{"formula": "KGd4O2N3", "sg": "P63/mmc", "xc": "DFT (r2SCAN)", "formation energy per atom [eV/atom]": -2.2}
{"formula": "P4O6", "sg": "Cmcm", "xc": "r2SCAN+D4", "formation energy per atom [eV/atom]": -1.6, "measured": "P4O6 (P21/m): formation enthalpy = -1600 kJ/mol (bomb combustion calorimetry)"}
{"formula": "Na2S", "sg": "Cmce", "xc": "DFT (r2SCAN)", "formation energy per atom [eV/atom]": -1.2, "measured": "Na2S (Fm-3m): formation enthalpy = -373.2 kJ/mol (298 K)"}
{"formula": "ZnWO4", "sg": "Cmcm", "xc": "DFT-PBE", "formation energy per atom [eV/atom]": -1.9, "measured": "ZnWO4 (monoclinic, P2/c): formation enthalpy = -1230.9 kJ/mol (298 K)"}